LuY$_{4}$P$_{5}$ [I4/m] by LAK → calculated band gap 0.00 eV
PbTl$_{2}$F$_{2}$I$_{4}$ [I4/mmm] by HSE06 hybrid DFT (remark: doubtful: two programs disagree under PBEsol) → calculated band gap 1.19 eV
MgCu2SiSSe3 [Cm], -0.8% biaxial strain in the (001) plane by DD-r2SCANH → calculated band gap 2.50 eV
Pd8SbP2 [C2/m], +1.5% biaxial strain in the (100) plane, other dimensions held by HSE06 hybrid DFT → calculated band gap 0.00 eV
CrAuTe4 [P2/m] by HSE06 hybrid DFT → calculated band gap 0.00 eV
AsOF [Cc], under 2 GPa by DD-RSH-CAM → calculated band gap 7.33 eV
PbSr$_{2}$S$_{3}$ [Immm] by TASK → calculated band gap 3.29 eV
USiS [P4/nmm], +1.6% biaxial strain in the (001) plane by HISS → calculated band gap 0.00 eV
Sn2Ge3Se5 [Immm], +3% biaxial strain in the (001) plane by HSE06 hybrid DFT → calculated band gap 0.00 eV [observed: Sn0.40Ge0.60Se (Pnma): band gap = 1.05 eV (nanostructure, diffuse reflectance)]
SiGe$_{4}$C$_{3}$ [I$\bar{4}$2m], +4.5% equibiaxial strain in (100), other strain components zero by HSE06 hybrid DFT → calculated band gap 0.87 eV
Al$_{4}$MgLi [F$\bar{4}$3m] by DFT-LDA → calculated band gap 0.00 eV
Zr$_{2}$I$_{5}$Br [Amm2], in the Zr$_{2}$I$_{5}$Cl lattice by r2SCAN+D3(BJ) (remark: doubtful: a control may not isolate what it is meant to, or may not be quite as described) → calculated band gap 0.17 eV
GaV$_{3}$ [P6$_{3}$/mmc], in the V$_{3}$Sn lattice by HSE06 hybrid DFT → calculated band gap 0.00 eV [observed: unstrained GaV3 (Pm-3n): band gap = 0 eV (a metal, no gap)]
Ir$_{3}$CoLa$_{2}$B$_{4}$C$_{2}$ [P4$_{2}$/nnm] by GGA-PBEsol → calculated band gap 0.00 eV
Tl2SeCl4Br2 [I4/mmm], +1.5% biaxial strain in the (001) plane by DSH → calculated band gap 3.58 eV
Rh$_{2}$Nb [Fd$\bar{3}$m] by HSE12 → calculated band gap 0.00 eV
Pd$_{2}$Ge$_{3}$ [P6$_{3}$/mmc] by HSE06 hybrid DFT → calculated band gap 0.00 eV
V$_{2}$Hf$_{4}$Ge$_{5}$ [Ibam] by r2SCAN meta-GGA → calculated band gap 0.00 eV
Pd$_{5}$Fe [Cmmm] by DFT-LDA → calculated band gap 0.00 eV
Y$_{2}$GeC [P6$_{3}$/mmc] by HISS → calculated band gap 0.00 eV
AlCu$_{3}$Ir$_{4}$ [I4/mmm] by HSE12s → calculated band gap 0.00 eV
Cs2KVBr6 [Fm-3m], spins ferromagnetic by r2SCAN meta-GGA → calculated band gap 0.00 eV
monoclinic WZnO$_{4}$, under 20 GPa by HSE06 hybrid DFT → calculated band gap 4.39 eV
Cd$_{2}$GeSe$_{4}$ [Ama2] by GGA-PBEsol (remark: doubtful: it relaxed to a cell whose proportions differ from the given one's by over 8%) → calculated band gap 0.00 eV